Al4TaNb3O16 [Immm]
functional: PBE0@PBE
calculated largest gap near E_F: 4.174 eV
calculated E_gap (HOMO-LUMO): 4.174 eV

CdHgZnTe3 [Imm2], (010) surface, 6.9 Å film
functional: HSE06@PBE
calculated electronic band gap: 1.82 eV

platinum ditelluride (PtTe2) [#164], O_i^{0}, 27-atom cell
functional: PBE+D3(BJ)
DOS within ~0.4 eV of E_F: 0.354 states/eV per atom

Cs2PtIBr3 [#38], Te_I, 1 in 4
functional: r²SCAN+D3(BJ)-ATM
remark: doubtful: it includes the strain energy of another functional's geometry
ΔE_sub: 1.80 eV

TiPtSe2Te2 [#164], Rh_Pt, 1 in 4
functional: rev-vdW-DF2
ΔE_sub: -0.17 eV

Cs2SnGeBr4Cl2 [#47]
functional: HSE06
remark: doubtful: it includes the strain energy of another functional's geometry
formation energy referenced to the P4/mmm phases of Cs2SnGeBr6 and Cs2SnGeCl6: 10.60 meV/atom

lithium sodium carbonate (NaLiCO3) [#12]
functional: PBE
density: 2.172 g/cm3
average nearest-neighbor distance: 1.594 angstrom
unit cell dimension a: 8.570 angstrom
b-axis lattice constant: 5.485 angstrom
lattice parameter c: 6.123 angstrom
lattice parameter β (conventional cell): 107.2 degrees

NbReSi [#189]
functional: PBEsol
unit cell dimension a: 6.819 angstrom
lattice parameter c: 3.278 angstrom
density: 11.59 g/cm3
average nearest-neighbor distance: 2.524 angstrom
minimum atomic pair distance r_min: 2.410 angstrom
experiment: a = 6.719, c = 3.485 Å (hexagonal ZrNiAl-type, 300 K, powder XRD)

ordered W0.5Mo0.5Te2, Ta_Mo in a sheet, 16.7% Ta
functional: PBE
thickness between the outermost atoms: 4.228 angstrom
mean dopant-site bond length (CN = 8): 2.844 angstrom
ΔA_atom/A_atom: 0.109 %

β-yttrium pyrosilicate
functional: PBEsol
unit cell dimension a: 6.854 angstrom
b-axis lattice constant: 8.966 angstrom
lattice parameter c: 4.740 angstrom
density: 4.030 g/cm3
average nearest-neighbor distance: 1.746 angstrom
lattice parameter β (conventional cell): 101.8 degrees
experiment: a = 6.873, b = 8.97, c = 4.718 Å (298 K, on the paper's own axes), density 4.05 g/cm³ (keiviite, monoclinic, thortveitite group)

indium monotelluride (InTe) [#187], two-dimensional structure, 1 layer
functional: PBE+D3(BJ)
E_vac − E_CBM: 3.80 eV

rock salt niobium monocarbide(001) [#225], 4.4 Å film
functional: PBE
workfunction: 3.36 eV
experiment: NbC (Fm-3m): work function 4.1 eV

Pt [Fm-3m], (111) surface, 11.5 Å film
functional: PW91
remark: doubtful: it includes the strain energy of another functional's geometry
surface energy γ: 1.47 J/m^2
experiment: Pt (Fm-3m): mean surface energy 2.28 J/m² (at the melting point)

Ga2AlPAs2 [Cm]
functional: SevenNet-l3i5 (machine-learned potential)
remark: without LO-TO splitting
maximum zone-center phonon frequency (no LO-TO splitting): 404 cm⁻¹

B3 aluminum arsenide, Zn_Al, 1 in 16
functional: r2SCAN
unit cell dimension a: 5.674 angstrom
mean dopant-site bond length (CN = 4): 2.453 angstrom
per-atom volume change ΔV/V_0: -0.124 %

Hf2Sn2S3Te4Se [Pm]
functional: revPBE
remark: doubtful: it includes the strain energy of another functional's geometry
formation energy per atom: -0.65 eV/atom

TiHfCN [#160], H_i^{0}, 28-atom cell, from the pure elements
functional: PBEsol
remark: doubtful: it includes the strain energy of another functional's geometry
E_form: 0.97 eV

In3GaTe2Se2(100) [#5], 4.1 Å film
functional: HSE06
calculated electronic band gap: 2.08 eV

MnFe2Co2(001) [#71], 12.3 Å film
functional: PET-OMat-S (machine-learned potential)
surface energy γ: 2.64 J/m^2

Hf4NbC3N2 [Imm2]
functional: PBEsol
atomic volume: 11.6 A^3/atom

orthorhombic palladium monosilicide(010), 6.9 Å film
functional: MACE-MPA-0 (machine-learned potential)
surface energy γ: 1.35 J/m^2

TiW4(100) [#12], 12.9 Å film
functional: PBE
workfunction: 4.44 eV

WGeSi [Cm], (010) surface, 9.2 Å film
functional: PBEsol
workfunction: 4.47 eV

FeB-type lanthanum monosilicide(010), 7.9 Å film
functional: vdW-DF-cx
remark: doubtful: it includes the strain energy of another functional's geometry
surface energy γ: 1.13 J/m^2

Td-tungsten ditelluride, two-dimensional structure, 1 layer
functional: LDA
workfunction: 4.57 eV
experiment: WTe2 (Pmn21): work function 4.9 eV ((001) face, laser ARPES)

Sr2BrCl2I [#187]
functional: PET-OMAD-S (machine-learned potential)
formation energy per atom: -2.09 eV/atom

LaYAl6 [P-6m2], neutral Al vacancy (site 1 of 2), 48-atom cell, from the pure elements
functional: PET-OMAD-S (machine-learned potential)
E_form: 1.08 eV

magnesium metavanadate (MgV2O6) [#12]
functional: PBE
unit cell dimension a: 10.12 angstrom
b-axis lattice constant: 3.473 angstrom
lattice parameter c: 7.092 angstrom
density: 2.981 g/cm3
average nearest-neighbor distance: 1.748 angstrom
lattice parameter β (conventional cell): 96.45 degrees

Zr4TaNbW2C8 [#2]
functional: SevenNet-l3i5 (machine-learned potential)
polycrystalline shear wave velocity: 3.924 km/s
Debye temperature from elastic constants: 569.2 K

ordered Ge0.5Sn2.5N4 [#216], V_N^{0} (next to 4 Sn), 28-atom cell, from the pure elements
functional: PBE
remark: doubtful: it includes the strain energy of another functional's geometry
E_form: 1.08 eV

SnBiSbTe4 [R3m]
functional: rev-vdW-DF2
remark: doubtful: the gap is so narrow that the bands may be inverted
hole eff. mass (directional harmonic avg.): 0.066 mₑ

Ni3Sn2Bi2(001) [#12], 15.7 Å film
functional: vdW-DF
remark: doubtful: it includes the strain energy of another functional's geometry
surface energy γ: 0.68 J/m^2